Computed values

HSEsol run on Hf4CO in P2/m, no. 10 finished: calculated band gap = 0.0 eV
LDA run on InGaN2 in I-42d, +1% biaxial strain in the (001) plane, other dimensions held finished: calculated band gap = 0.3 eV; vs measured: In0.5Ga0.5N (alloy, wurtzite, P63mc): band gap = 1.75 eV (film, 295 K, optical absorption)